Computed values

Compound; Symmetry; System; Theory; Calculated Eg [eV]; measured
rock-salt zinc monoxide; Fm3̄m; -; GGA-PBE; 0.97; ZnO (hexagonal): band gap 3.2 eV (300 K, direct)
P-aurous bromide; -; nanosheet, 1-layer-thick film; PBE0@PBE; 3.67; -
W₄CrMoN₆; P1; -; GGA-PBEsol; 0.00; -
Cd₃ZnTe₄; Cm; (010)-oriented surface, 6.8 Å thin film; r²SCAN; 2.35; -
RhAl₃; Pm3̄m; (111)-oriented surface, 8.9 Å thin film; GGA-PBE; 0.00; -
zinc-blende InAs; F-43m; -; RPBE; 0.00; band gap 0.35 eV (zincblende, 300 K)
ferroelectric lithium metaniobate; R3c; -; GGA-PBEsol; 3.50; optical gap 3.72 eV (single crystal, undoped)
HfNbS4; P2/m; -; RPBE; 0.00; -
ZB gallium monoarsenide; -; (110)-oriented surface, 18.3 Å thin film; GGA-PBE; 0.66; bulk GaAs (zincblende, F-43m): band gap 1.42 eV (300 K, spectroscopic ellipsometry)
Heusler TiNi₂Al; -; (110)-oriented surface, 6.3 Å thin film; r²SCAN; 0.00; bulk TiNi2Al (Heusler, Fm-3m): band gap 0 eV (a metal, no gap)
HgAs2O6; P-31m; (11-20) surface, 9.9 Å film; HSE06@PBE; 3.16; -
VAlO₃; R3̄; (0001)-oriented surface, 4.5 Å thin film; r²SCAN; 0.00; -
SnGeO4; P-421m; (100) surface, 4.6 Å film; PBE0@PBE; 5.03; -
zinc-blende tin monocarbide; -; (110)-oriented surface, film thickness: 8.9 Å, termination: H; GGA-PBEsol; 1.73; -
CdCl2; R-3m; -; HSE06@PBE; 4.71; band gap 6.4 eV (single crystal, near-normal-incidence reflectance)
Mo2C; Pbcn; (010) surface, 9.1 Å film; revPBE; 0.00; bulk Mo2C (Pbcn): band gap 0 eV (a metal, no gap)
wurtzite magnesium selenide; P6₃mc; (101̄0)-oriented surface, 14.6 Å thin film; PBEsol+D3; 2.55; bulk MgSe (zinc blende, F-43m): band gap 4.05 eV (300 K)
Ba₂SnPbO₆; I4/m; (100)-oriented surface, 5.9 Å thin film; r²SCAN; 1.50; -
TiO₂ (titanium(IV) oxide); -; (100)-oriented film, with a thickness of about 14 Å; GGA-PBE; 2.22; -
Al₅P₄As; I4̄; (100)-oriented surface, 8.7 Å thin film; HSE06@PBE; 1.20; -
CdHgTe₂; R3m; (112̄0)-oriented surface, 6.9 Å thin film; PBE+D3(BJ); 1.34; -
GeSi₂N₄; Pm; -; r²SCAN0; 6.09; -
K2MgH2F2; I4/mmm; -; SCAN; 5.22; -
zinc aluminate spinel; Fd3̄m; -; HSE06+D3(BJ); 5.90; -